With r2SCAN meta-GGA, we obtain for Zr3NS4 (R-3m) a volume of 20.1 Å^3/atom. Calculations on Y9C3O2NF6 (Cm) with r2SCAN meta-GGA yield a volume of 14.7 Å^3/atom. With HSE06 hybrid DFT, we obtain for Ba4Sr3O2(O2)5 (C2/m) a volume of 16.9 Å^3/atom. Calculations on ZnFe2(SeO4)4 (P-1) with r²SCAN+U yield a volume of 16.6 Å^3/atom. Calculations on Ra2OsO6 (P-3m1) with r2SCAN meta-GGA yield a volume of 15.3 Å^3/atom. Calculations on NbW4 (I4/m) with r2SCAN meta-GGA yield a volume of 16.2 Å^3/atom. With r²SCAN+rVV10, we obtain for Tl2MgS2 (Ibam) a volume of 26.7 Å^3/atom. With r2SCAN meta-GGA, we obtain for MgBe10C4N2 (P-4m2) a volume of 7.3 Å^3/atom. Calculations on Na4RuIr3Ge4 (P-42m) with r²SCANh yield a volume of 19.6 Å^3/atom. Calculations on K2Os2O9 (C2/c) with r2SCAN meta-GGA yield a volume of 17.7 Å^3/atom. With r²SCAN+rVV10, we obtain for TlGaSiSe4 (I222) a volume of 28.1 Å^3/atom. With r2SCAN meta-GGA, we obtain for boron phosphide (P4_2/mnm) a volume of 12.3 Å^3/atom. As measured, BP (F-43m) has a volume of 11.68 Å³/atom (diffraction). Calculations on Bi2Sc3SbO12 (P-1) with r²SCAN+rVV10 yield a volume of 12.3 Å^3/atom. With r2SCAN meta-GGA, we obtain for MgZn7Ge4O16 (P2) a volume of 10.3 Å^3/atom. With r²SCANh, we obtain for CuZn7Al7SnP8S8 (R3m) a volume of 20.2 Å^3/atom. Calculations on BaY2Pd3 (P4/mmm) with r2SCAN meta-GGA yield a volume of 23.8 Å^3/atom. With r2SCAN meta-GGA, we obtain for Ru3Si (P4/mmm) a volume of 13.0 Å^3/atom. With r²SCAN+U, we obtain for Y11CuW12O48 (C2/m) a volume of 13.0 Å^3/atom. Calculations on SrZrN2 (R-3m) with r2SCAN meta-GGA yield a volume of 14.6 Å^3/atom. With r2SCAN meta-GGA, we obtain for Al2NbN4H2 (P6_3/mmc) a volume of 9.9 Å^3/atom. With r2SCAN meta-GGA, we obtain for FeB-type YPt (Pnma) a volume of 22.1 Å^3/atom. With r2SCAN meta-GGA, we obtain for ZnZr4Sn3Te4 (P-42m) a volume of 23.7 Å^3/atom. With r2SCAN meta-GGA, we obtain for Zr3PS4 (R-3m) a volume of 22.4 Å^3/atom. Calculations on Cs3(CO3)Cl (R-3c) with r²SCAN+rVV10 yield a volume of 25.6 Å^3/atom.